Calculated properties

Crystal & Symmetry & Case & Method & Remark & Result & expt. \\
\hline
Ga2AlAsSb2 & Imm2 & (100) surface, 8.6 Å film & GGA-PBE & - & computed band gap 0.49 eV & - \\
vacancy-ordered double perovskite SnCs$_{2}$I$_{6}$(111) slab & - & 20.0 Å slab & GGA-PBE & - & valence band maximum below the vacuum level 5.60 eV & SnCs2I6 (Fm-3m): ionisation energy 5.94 eV (powder, 300 K, UPS) \\
TaNa$_{2}$O$_{3}$ & #12 & $\mathrm{Ca_{Na}}$ defect (site 2 of 3), 1 out of 12 & r²SCAN & - & net μ$_{spin}$ per cell 1 μB; maximum local spin moment 0.139 μB & - \\
ZnHg$_{3}$Cd$_{2}$Te$_{6}$(010) slab & #8 & 13.5 Å slab & r²SCAN & - & electron affinity (EA) 3.92 eV & - \\
Sn$_{4}$La$_{2}$NaKO$_{12}$ & #25 & - & r²SCAN & doubtful: it includes the strain energy of another functional's geometry & formation energy per atom -2.41 eV atom⁻¹ & - \\
Na6BiSbO8 & P2 & - & PBE+D3 & doubtful: it includes the strain energy of another functional's geometry & formation energy per atom -1.57 eV atom⁻¹ & - \\
TeSe$_{5}$ & #5 & - & r²SCAN+D3(BJ) & - & ρ$_{calc}$ 5.116 g cm⁻³; mean NN distance 2.425 Å; lattice parameter a 12.80 Å; lattice parameter b 4.304 Å; c 7.627 Å; angle β between the conventional lattice vectors a and c 126.2 deg & - \\
CuTlSe2 & I-42d & (110) surface, 6.2 Å film & HSE & - & computed smallest valence-to-conduction band gap at the same k-point 0.838 eV & - \\
ZnSiO3 & C2/m & (100) surface, 19.9 Å film & GGA-PBE & - & valence band maximum below the vacuum level 6.43 eV & - \\
Al$_{4}$GaAs$_{3}$Sb$_{2}$(11$\bar{2}$0) slab & #160 & 8.3 Å slab & GGA-PBEsol & - & specific surface energy 0.62 J m⁻² & - \\
ordered Ge$_{0.5}$Si$_{0.5}$O$_{2}$(010) slab & #65 & 15.3 Å slab & PBE+D3(BJ) & doubtful: it includes the strain energy of another functional's geometry & specific surface energy 1.37 J m⁻² & - \\
GaAgBr$_{4}$ & #12 & 2D sheet, 2L & HSE06@PBE & - & computed smallest valence-to-conduction band gap at the same k-point 2.414 eV & - \\